Calculated properties

hexagonal tungsten carbide (P-6m2), under biaxial strain of +1% in the (0001) plane by r2SCAN meta-GGA → phonon resistivity ρ<sub>ph</sub> perpendicular to c at T = 300 K 13.21 μΩ·cm, phonon resistivity ρ<sub>ph</sub> parallel to c at T = 300 K 15.43 μΩ·cm, electron-phonon coupling strength λ 0.160, mean free path of electrons at 300 K 22.93 nm [observed: unstrained WC (P-6m2): resistivity = 19.2 μΩ cm (printed as conductivity); unstrained WC (WC type, P-6m2): resistivity = 19.2 μΩ cm]
LiIn (Pm-3m), in the LiAg lattice by DFT (PBEsol) → average nearest-neighbor distance 2.693 Å, mean In-site bond distance (CN = 8) 2.693 Å
zincblende gallium antimonide, uniaxial strain ∥ [001]: -3% by DFT (PBEsol) → elastic Debye temperature θ<sub>D</sub> 254.3 K [observed: unstrained GaSb (zincblende, F-43m): Debye temperature = 269 K (calorimetric, low-temperature limit)]
CaPd<sub>2</sub> (Fd-3m), in the CaAl<sub>2</sub> lattice by DFT (PBEsol) → average nearest-neighbor distance 2.970 Å, mean Pd-site bond distance (CN = 6) 2.808 Å
silver subfluoride (Ag<sub>2</sub>F) (P-3m1) by PW91 → computed VBM–CBM gap 0.00 eV [observed: band gap = 0 eV (hexagonal, a metal, no gap)]
wurtzite AlN (P63mc), +2% biaxial strain in the (0001) plane by r2SCAN meta-GGA → V/N 10.7 Å3/atom [observed: unstrained AlN (P63mc): volume = 10.43 Å³/atom (diffraction)]
Nb<sub>2</sub>CSi (P-6m2) by DFT (PBEsol) → ρ × λ (directional average) 18.23 10⁻¹⁶ Ω m², ab-plane ρ × λ 15.32 10⁻¹⁶ Ω m², ρλ along the c-axis 29.41 10⁻¹⁶ Ω m², isotropic Poisson ratio (VRH) 0.339, longitudinal sound velocity v<sub>l</sub> (polycrystalline) 6.823 km/s, polycrystalline transverse sound velocity 3.365 km/s
HgAl2S4 (I-4) by DFT (PBEsol) → modulus of rigidity (Hill average) 22.49 GPa, Hill-averaged Young's modulus 57.00 GPa, elastic stiffness c11 58.92 GPa, elastic stiffness c12 27.44 GPa, elastic stiffness c13 34.02 GPa
tetragonal calcium carbide by DFT (PBEsol) → lowest zone-center optical phonon frequency (negative if imaginary) 234.1 cm^-1
MoZr2C2N (P3m1) by DFT (PBEsol) → density of states within about 0.2 eV of the Fermi energy 0.370 states/eV per atom, modulus of rigidity (Hill average) 169.2 GPa, Hill-averaged Young's modulus 420.0 GPa, elastic stiffness c11 480.0 GPa, elastic stiffness c12 150.0 GPa, elastic stiffness c13 177.0 GPa
B1 yttrium nitride by DFT-LDA → V/N 13.9 Å3/atom [observed: volume = 14.50 Å³/atom (diffraction)]
hcp Zn (P63/mmc) by DFT (PBE) → ρλ along the c-axis 7.693 10⁻¹⁶ Ω m²
L12 zirconium trialuminide (Pm-3m) by PET-OMat-S (machine-learned potential) → longitudinal sound velocity v<sub>l</sub> (polycrystalline) 6.786 km/s, polycrystalline transverse sound velocity 3.922 km/s, elastic Debye temperature θ<sub>D</sub> 500.8 K [observed: ZrAl3 (I4/mmm): Debye temperature = 577 K (single crystal, 295 K, from elastic constants, ultrasonic velocities)]
NbZrN<sub>2</sub> (P-6m2) by DFT (PBEsol) → mass density 7.970 g/cm3, average nearest-neighbor distance 2.215 Å, cell parameter a 3.042 Å, c lattice constant 5.516 Å, mean Nb-site bond distance (CN = 6) 2.197 Å
TiSiC<sub>2</sub> (P3m1) by HSE06 hybrid DFT → computed VBM–CBM gap 1.73 eV
AlB2-type tantalum diboride (P6/mmm), uniaxial strain ∥ [11-20]: -1.2% by PET-MAD-S 1.6 (machine-learned potential) → V/N 9.1 Å3/atom [observed: unstrained TaB2 (P6/mmm): volume = 8.90 Å³/atom (diffraction)]